DFT results

[MACE-MPA-0 (machine-learned potential)] In6PAs5 [Cm] (remark: without LO-TO splitting): top zone-centre optical mode = 295 cm^-1
[MACE-MPA-0 (machine-learned potential)] Al2GeSiO7 [Cm] (remark: without LO-TO splitting): top zone-centre optical mode = 1081 cm^-1
[MACE-MPA-0 (machine-learned potential)] Zn6Te5S [P31m] (remark: without LO-TO splitting): top zone-centre optical mode = 262 cm^-1
[r²SCAN] nantokite (copper(I) chloride) (remark: without LO-TO splitting): top zone-centre optical mode = 156 cm^-1 [measured: highest zone-centre phonon 173 cm⁻¹ (single crystal, 80 K, Raman)]
[CHGNet 0.3.0 (machine-learned potential)] SnSiO4 [Cmmm], using the SnGeO4 cell parameters (remark: without LO-TO splitting): top zone-centre optical mode = 737 cm^-1
[r²SCAN] NbSiC2 [P63mc] (remark: without LO-TO splitting): top zone-centre optical mode = 712 cm^-1
[PBEsol] AlInO3 [R32] (remark: without LO-TO splitting): top zone-centre optical mode = 668 cm^-1
[rVV10] Pt2S3Se [P3m1], on the lattice of Zr2S3Se (remark: without LO-TO splitting): top zone-centre optical mode = 305 cm^-1
[SevenNet-0 (machine-learned potential)] Ag2Co [P-3m1] (remark: not the ground state; without LO-TO splitting): top zone-centre optical mode = 199 cm^-1
[SevenNet-l3i5 (machine-learned potential)] hexagonal-diamond Ge [P63/mmc], +1.2% biaxial strain in the (0001) plane (remark: without LO-TO splitting): top zone-centre optical mode = 217 cm^-1 [measured: unstrained Ge (4-layer polytype, P63/mmc): highest zone-centre phonon 299 cm⁻¹ (powder, Raman)]
[r²SCAN] cubic scandium nitride, (111) in-plane biaxial strain of +3% (remark: without LO-TO splitting): top zone-centre optical mode = 257 cm^-1 [measured: ScN (Fm-3m): highest zone-centre phonon 340.7 cm⁻¹ (film, spectroscopic ellipsometry)]
[SevenNet-0 (machine-learned potential)] Co4B3 [C2/c] (remark: without LO-TO splitting): top zone-centre optical mode = 712 cm^-1
[GFN1-xTB (tight binding)] MoSSe [P-6m2], -0.75% biaxial strain in the (0001) plane (remark: doubtful: it relaxed to a cell whose proportions differ from the given one's by over 8%; without LO-TO splitting): top zone-centre optical mode = 394 cm^-1 [measured: MoSSe (P3m1): highest zone-centre phonon 442 cm⁻¹ (film, 1 layer, 10 K, Raman)]
[AM05] BaGeO3 [Amm2] (remark: without LO-TO splitting): top zone-centre optical mode = 720 cm^-1
[GFN1-xTB (tight binding)] tungsten trisulfide [Pm-3m], (111) in-plane biaxial strain of -1.2% (remark: without LO-TO splitting): top zone-centre optical mode = 452 cm^-1
[MACE-MPA-0 (machine-learned potential)] Ni3RuSiGe3 [Pm] (remark: without LO-TO splitting): top zone-centre optical mode = 318 cm^-1
[LDA] rock-salt gallium nitride (remark: without LO-TO splitting): top zone-centre optical mode = 261 cm^-1 [measured: GaN (F-43m): highest zone-centre phonon 552 cm⁻¹]
[SevenNet-0+D3(BJ) (machine-learned potential)] BiSbSTe2 [R3m] (remark: without LO-TO splitting): top zone-centre optical mode = 214 cm^-1
[PET-MAD-S 1.6 (machine-learned potential)] CdZn2O3 [Imm2] (remark: without LO-TO splitting): top zone-centre optical mode = 543 cm^-1
[MACE-MPA-0 (machine-learned potential)] TaGaBa2O6 [P4/mmm] (remark: without LO-TO splitting): top zone-centre optical mode = 675 cm^-1
[PET-OMat-S (machine-learned potential)] Co3IrGeSi3 [R3], under an applied pressure of 2.5 GPa (remark: without LO-TO splitting): top zone-centre optical mode = 400 cm^-1
[PBEsol] Tl2SnCl6 [Fm-3m], at 1 GPa (remark: without LO-TO splitting): top zone-centre optical mode = 314 cm^-1
[MACE-MPA-0 (machine-learned potential)] HfSmSi [I4/mmm] (remark: without LO-TO splitting): top zone-centre optical mode = 254 cm^-1
[LDA] wurtzite cadmium sulphide (remark: doubtful: the cell may not be fully relaxed; without LO-TO splitting): top zone-centre optical mode = 307 cm^-1 [measured: CdS (F-43m): highest zone-centre phonon 246 cm⁻¹ (film, 4.1 nm, 100 K, in situ resonant Raman)]
[SevenNet-l3i5 (machine-learned potential)] SnCdSi2O6 [C2/c] (remark: without LO-TO splitting): top zone-centre optical mode = 969 cm^-1
[PBEsol] GaAlP2 [P3m1], on the lattice of GaAlAs2 (remark: without LO-TO splitting): top zone-centre optical mode = 377 cm^-1
[revPBE+D3(BJ)] Al2InNP2 [P3m1] (remark: without LO-TO splitting): top zone-centre optical mode = 532 cm^-1
[PBEsol] BiSbSe4 [Cmcm] (remark: without LO-TO splitting): top zone-centre optical mode = 254 cm^-1
[PET-OMat-S (machine-learned potential)] ZrHfSe4 [I-4m2] (remark: without LO-TO splitting): top zone-centre optical mode = 195 cm^-1
[PET-MAD-S 1.6 (machine-learned potential)] NiAs-type CuSn [P63/mmc], +0.5% [0001] uniaxial strain (remark: without LO-TO splitting): top zone-centre optical mode = 219 cm^-1
[LDA] NiRuSi2 [P21], (100) in-plane biaxial strain of +0.8% (remark: without LO-TO splitting): top zone-centre optical mode = 443 cm^-1
[GFN1-xTB (tight binding)] Ti5CN4 [C2/m] (remark: without LO-TO splitting): top zone-centre optical mode = 536 cm^-1